According to rev-vdW-DF2, a 2D form of SnGeO2 has an enthalpy of formation of -1.28 eV atom⁻¹. At the LAK level, beta-WB in Cmcm, No. 63 (remark: doubtful: it includes the strain energy of another functional's geometry) shows an enthalpy of formation of -0.28 eV atom⁻¹. In the lab, WB (α, tetragonal Bg α-MoB-type, I41/amd) shows a formation enthalpy of -63 kJ/mol (298 K). According to GGA-PBEsol, rocksalt ScAs in Fm-3m, No. 225 has an enthalpy of formation of -1.47 eV atom⁻¹. Experiment gives it a formation enthalpy of -272.7 kJ/mol (NaCl type, 298 K). According to LAK, Nb4V2C3 in C2/m, No. 12 (remark: doubtful: it includes the strain energy of another functional's geometry) has an enthalpy of formation of -0.54 eV atom⁻¹. At the GGA-PBE level, WMoS3Te in P3m1 (remark: doubtful: it includes the strain energy of another functional's geometry) shows an enthalpy of formation of -0.60 eV atom⁻¹. At the GGA-PBEsol level, SnCdSSe in R3m, No. 160 shows an enthalpy of formation of -0.46 eV atom⁻¹. According to r2SCAN meta-GGA, NiAs-type CrSb in P6_3/mmc, No. 194 (started as Pnma) (remark: doubtful: it includes the strain energy of another functional's geometry) has an enthalpy of formation of -0.10 eV atom⁻¹. In experiments on it, the formation enthalpy is -6 kJ/mol (give or take 0.028, at 298 K, by direct synthesis calorimetry). At the rev-vdW-DF2 level, Nb2W2SSe7 in P3m1, No. 156 (remark: doubtful: it includes the strain energy of another functional's geometry) shows an enthalpy of formation of -0.74 eV atom⁻¹. According to GGA-PBEsol, LiNiOS in P3m1, No. 156 has an enthalpy of formation of -0.92 eV atom⁻¹. According to WC, YPb2TaO6 in P4/mmm, No. 123 has an enthalpy of formation of -2.42 eV atom⁻¹. At the PET-MAD-S 1.6 (machine-learned potential) level, BiGaS2Te in Imm2, No. 44 shows an enthalpy of formation of -0.39 eV atom⁻¹. At the MACE-MPA-0 (machine-learned potential) level, Nb7MoN8 in Pmm2 shows an enthalpy of formation of -0.96 eV atom⁻¹.